compound	space group	system	observed	functional	remark	result
ScTi8B18	P6/mmm	-	-	r2SCAN meta-GGA	-	shear modulus 267 GPa; Young's modulus 592 GPa
Mo3Sb6As	I4/mmm	-	-	r2SCAN+rVV10	-	computed band gap 0.0 eV
TiO2	#164	-	TiO2 (phase not stated): cohesive energy = 6.45 eV per atom (heats of formation); TiO2 (α): density = 4.14 g/cm³	r2SCAN meta-GGA	-	density 3.64 g/cm³; cohesive energy 6.61 eV/atom
Ac2Se3	#62	-	-	r2SCAN meta-GGA	-	magnetic moment 0.0 μB per atom
LuYS3	#62	-	-	HSE06 hybrid DFT	-	computed band gap 3.0 eV
Ga2SiO5	#58	-	-	r2SCAN meta-GGA	-	bulk modulus 144 GPa
HfTi4N	C2/c	-	-	r2SCAN meta-GGA	-	shear modulus 74 GPa; Young's modulus 189 GPa
La3GaTe6	#36	-	-	r2SCAN meta-GGA	-	magnetic moment 0.0 μB per atom
LiCa4GaAs2Te3	P2/m	-	-	r2SCAN+rVV10	-	formation energy -1.5 eV per atom
Sr4Fe4O11	#65	-	volume = 12.17 Å³/atom (diffraction)	r2SCAN+U	-	volume 12 Å³ per atom
Hf4B2AsTe	#51	-	-	r2SCAN meta-GGA	-	volume 18 Å³ per atom
Be18Zr19Te18	#25	(0 0 1) facet	-	r2SCAN meta-GGA	on the Zr side of (001), next to Zr	barrier to splitting gaseous CH4 in r2SCAN 0.37 eV; barrier to splitting adsorbed CH4 in r2SCAN 0.63 eV; transition-state energy for splitting CH4 in r2SCAN 0.37 eV; energy of CH4's fragments side by side in r2SCAN -0.79 eV
Ba2BiO2(PO4)	#36	-	-	HSE06 hybrid DFT	-	computed least direct gap 4.14 eV
Sc3In2Te6	C2/m	-	-	r2SCAN+rVV10	-	magnetic moment 0.0 μB per atom
IrCu2Zn	#63	-	-	r2SCAN meta-GGA	-	density 12.66 g/cm³; energy above competing phases 56 meV/atom; cohesive energy 4.15 eV/atom; states at Fermi level 0.45 per eV per atom
KBa7MgAl12SbO24	#160	-	-	r2SCANh	-	formation energy -3.1 eV per atom
GdY7Si8O28	#3	-	-	r2SCAN meta-GGA	-	shear modulus 61 GPa; Young's modulus 162 GPa
BiScSnO6	#30	-	-	r2SCAN+rVV10	-	magnetic moment 0.0 μB per atom
Pt3Al	#140	(1 0 1) facet	-	RPBE	-	adsorption energy of H by RPBE -0.45 eV; adsorption energy of OH by RPBE 0.04 eV; adsorption energy of H less that of OH by RPBE -0.49 eV
HgTe	#180	-	HgTe (F-43m): volume = 33.70 Å³/atom (diffraction)	r2SCAN+rVV10	-	volume 31 Å³ per atom
Sc6Hf2CrC8	#162	-	-	r2SCAN meta-GGA	-	formation energy -0.5 eV per atom
Ta2W9N18	#189	-	-	r2SCAN meta-GGA	-	density 12.19 g/cm³; energy above competing phases 20 meV/atom; cohesive energy 6.64 eV/atom; states at Fermi level 0.17 per eV per atom
Li4MgSiTe4I2	#21	-	-	r2SCAN+rVV10	-	bulk modulus 25 GPa
TlCuZn7Be7S16	#8	-	-	r2SCAN meta-GGA	-	magnetic moment 0.0 μB per atom
Ti3Nb2Ru2	#166	(11-20) facet	-	r2SCAN meta-GGA	-	surface energy 2.4 J/m²
NdCoGe	#129	-	-	r2SCAN+rVV10	-	mean surface energy of the equilibrium shape 1.17 J/m²; flatness of the equilibrium shape 1.88; elongation of the equilibrium shape 1; formation energy of a 5 nm particle -0.414 eV per atom
CaY14HfON15	#123	-	-	r2SCAN+rVV10	-	computed band gap 0.0 eV
TlIn18Sb5S36	#6	(0 1 1) facet	-	r2SCAN meta-GGA	perhaps lowered by a distortion	surface energy 0.3 J/m²
CuO	#2	-	-	r2SCAN+U+rVV10	-	magnetic moment 0.0 μB per atom
InHf2ZrS6	Cm	-	-	r2SCAN+rVV10	-	magnetic moment 0.0 μB per atom
KNb3O8	Cmcm	-	-	HSE06 hybrid DFT	-	computed least direct gap 4.26 eV
CoRhGa2	Fm-3m	-	-	r2SCAN meta-GGA	-	shear modulus 73 GPa; Young's modulus 193 GPa